With hybrid DFT (HSE06), we obtain for fluorite-type SiO₂ (space group Fm-3m) a calculated band gap of 3.6 eV. Experiment gives SiO2 (quartz, P3121) a band gap of 9.0 eV (approximate).

Calculations on MgAsP (space group C222) with DFT-PBEsol yield a median energy of the optical transitions of 3.654 eV.

Calculations on Nb₂AlSn₃ (space group Fdd2) with PET-MAD-S 1.6 (machine-learned potential) yield a volume of 22 Å³ per atom.

With PET-OMat-S (machine-learned potential), we obtain for Hf₃TiTa₄Si₄ (space group Amm2) (-2% uniaxial strain along [010]) an energy relative to the unstrained cell of 7.359 meV/atom and a uniaxial stress, positive in tension of -6.879 GPa.

Calculations on Zr2Ru3NiSi2Ge (space group Amm2) with PET-OMat-S (machine-learned potential) yield a volume of 15 Å³ per atom.

Calculations on Ti₂Ni₃ (space group Cmcm) (+3% uniaxial strain along [100]) with DFT-PBEsol yield a density of states within about 0.2 eV of the Fermi level of 0.792 states/eV per atom, an energy relative to the unstrained cell of 7.049 meV/atom and a uniaxial stress, positive in tension of 5.910 GPa.

With PET-OMat-S+D3(BJ) (machine-learned potential), we obtain for C₁₄H₁₂Cl₆Si₂ (space group P-1) a volume of 13 Å³ per atom. Measurements on it find a volume of 13.78 Å³/atom (293 K, diffraction).

With optB88-vdW, we obtain for InBN2 (space group R3m) a lowest optical phonon at the zone centre (negative if imaginary) of 140.6 cm⁻¹.

With HISS, we obtain for NbW5Mo2 (space group I4/mmm) a calculated band gap of 0.0 eV.

With PBEsol+D3(BJ), we obtain for PbLaPSe (space group R3m) a calculated band gap of 0.8 eV.

Calculations on SnC (space group P63/mmc) with rev-vdW-DF2 yield a formation energy of 1.3 eV per atom.

With DFT (r2SCAN), we obtain for stannite-type CuMn₂InSe₄ (-1% uniaxial strain along [110]) a hole mass (harmonic mean over directions) of 1.114 m_e, a largest spin moment on one atom of 4.350 μB, an energy relative to the unstrained cell of 0.411 meV/atom and a uniaxial stress, positive in tension of -0.536 GPa.

Calculations on Zr₅N₄ (space group R-3m) with PET-MAD-S 1.6 (machine-learned potential) yield a formation energy of -1.7 eV per atom.

Calculations on Au₂GeSe₃ (space group Cmc2₁) (-0.75% biaxial strain in the (100) plane) with DFT (LDA) yield a calculated smallest direct gap of 1.158 eV.

With r2SCAN+D3(BJ), we obtain for C₁₀H₄Br₂N₄S₄ (space group P2₁/c) (at 3 GPa) (remark: without LO-TO splitting) a highest zone-center phonon frequency of 3265 cm⁻¹.

With DFT (r2SCAN), we obtain for La2Pd5PtSi (space group Cm) (on the lattice of Y2Pd5PtSi) a mean distance to the nearest neighbour of 2.499 Å and a mean distance from the La site to its 15 nearest neighbours of 3.160 Å.